NbRu3Co2Al4 (P4mm), neutral Ru vacancy (next to 8 Al, 2 Co and 4 Ru), 40-atom cell, from the pure elements by r2SCAN+rVV10 -> ΔEf 1.81 eV
ordered ZnS0.5Se0.375Te0.125 (Pmm2), neutral V(Se) defect (site 1 of 2), 32-atom cell by OFR2 -> theoretical maximum gap around the Fermi energy 1.177 eV, theoretical energy gap between occupied and unoccupied states 1.177 eV
In6AlAs4Sb3 (R3m), neutral Sb vacancy (next to 1 Al and 3 In), 42-atom cell by DFT-PBEsol (remark: doubtful: it relaxed to a cell whose proportions differ from the given one's by over 8%) -> theoretical energy gap between occupied and unoccupied states 0.000 eV
ordered PtS0.8Se1.2 (P-3m1), neutral Pt(i) defect, 60-atom cell by HSE06+D3(BJ) -> theoretical energy gap between occupied and unoccupied states 0.193 eV
Ca3UO6 (R-3), neutral V(U) defect (site 1 of 2), 40-atom cell by PBEsol+U+D4 -> total spin moment per cell 6 μ_B, largest atomic spin magnetic moment 0.886 μ_B
Na4OI2(100) surface (I4/mmm), 11.6 Å film by optB86b-vdW -> electron affinity χ 2.57 eV
Ca2IrRhSi2 (P21/m) by MACE-MPA-0 (machine-learned potential) -> formation energy from the elements -0.84 eV per atom
RbLaS2 (R-3m) by DFT-r2SCAN -> theoretical bandgap 3.00 eV; vs experiment: RbLaS2 (R-3m): optical gap = 3.84 eV (at room temperature, from photoluminescence excitation spectra, on an Eu-doped single crystal)
NiSe (P-3m1), 2D slab, 1 layer by r2SCAN+rVV10 -> average DOS within approximately ±0.2 eV of the Fermi level 0.743 states/eV per atom
Pb2Cd6Se5Te3 (P1), neutral Se vacancy (site 2 of 5), 32-atom cell, from the pure elements by DFT (LDA) (remark: doubtful: it includes the strain energy of another functional's geometry) -> ΔEf 2.61 eV
TiTaCu (P4/nmm) by DFT-PBEsol -> V/N 15.1 Å³/atom
TiCo5 (Cmmm) by DFT (LDA) (remark: doubtful: it includes the strain energy of another functional's geometry) -> formation energy from the elements -0.16 eV per atom
ordered Sn0.5Ge6.5C (Cm), As(Ge) defect (site 1 of 13), 1 in 39 by DFT (LDA) -> average DOS within approximately ±0.4 eV of the Fermi level 0.195 states/eV per atom
In3AlN2AsP (P1) by DFT-r2SCAN -> average DOS within approximately ±0.4 eV of the Fermi level 0.040 states/eV per atom, mixing energy relative to In3AlN2As2 and In3AlN2P2 in the Pm structure 2.608 meV per atom
Ba2LuWO6 (Fm-3m), Y(Lu) defect, 1 in 4 by DFT (LDA) -> average DOS within approximately ±0.4 eV of the Fermi level 0.289 states/eV per atom
Zr6PdBi2 (P31m), neutral V(Zr) defect (13-fold site), 27-atom cell, from the pure elements by DFT-PBEsol -> ΔEf 2.44 eV
YNiZn3(010) surface (P21/m), 8.0 Å film by DFT (LDA) (remark: doubtful: it includes the strain energy of another functional's geometry) -> surface energy γ 1.47 J/m^2
Mo3Zn2N (P4132) by r2SCAN+D3(BJ) -> V/N 12.8 Å³/atom
Ti2TaGe2 (P4/mbm) by optB88-vdW -> V/N 16.4 Å³/atom
Y5CN4 (R-3m), neutral C(i) defect, 30-atom cell, from the pure elements by r2SCAN+SOC (remark: doubtful: it includes the strain energy of another functional's geometry) -> ΔEf -1.46 eV
Pd2Au5Zn (Pbam), Ga(Au) defect (site 3 of 3), 1 in 20 by DFT-r2SCAN -> substitutional energy -0.83 eV
Ni6SbTe2 (I4mm) by BEEF-vdW -> average DOS within approximately ±0.2 eV of the Fermi level 0.682 states/eV per atom
Ru2PtNiAl4(110) surface (P4/mmm), 8.5 Å film by vdW-DF3-opt1 -> average DOS within approximately ±0.2 eV of the Fermi level 0.469 states/eV per atom
ordered Sn2.5Si0.5C (Pm) by DFT-PBEsol -> V/N 23.4 Å³/atom
Y4AuCu2Zn(10-10) surface (R-3m), 7.1 Å film by DFT-r2SCAN -> E_vac − EF 3.12 eV
ZrCu2Zn10 (P-1), Au substituting for Zn (10-fold site), 1 in 20 by DFT-r2SCAN -> a-axis lattice constant 4.995 Å, length of lattice vector b 6.587 Å, c-axis lattice parameter 6.620 Å, mean dopant-site bond length (CN = 10) 2.631 Å, volumetric strain based on volume per atom 1.546 %
Li3Tl (Fm-3m), neutral V(Li) defect (next to 4 Li and 4 Tl), 32-atom cell by DFT-HSE06 -> average DOS within approximately ±0.4 eV of the Fermi level 0.341 states/eV per atom
Fe3Co2Ni7 (C2) by SevenNet-0 (machine-learned potential) -> V/N 11.0 Å³/atom
Hf3Zr3C4N2 (P-3m1) by DFT-r2SCAN -> a-axis lattice constant 3.280 Å, c-axis lattice parameter 16.08 Å
Ge2Si5C5Sn2 (R3m), neutral V(Ge) defect (site 1 of 2), 42-atom cell by DFT-r2SCAN -> average DOS within approximately ±0.4 eV of the Fermi level 0.120 states/eV per atom
B2NP(100) surface (P-4m2), 4.3 Å film by BEEF-vdW -> E_vac − EF 5.91 eV
MgIn4Ga4(001) surface (I4/mmm), 9.4 Å film by DFT-PBEsol -> surface energy γ 0.47 J/m^2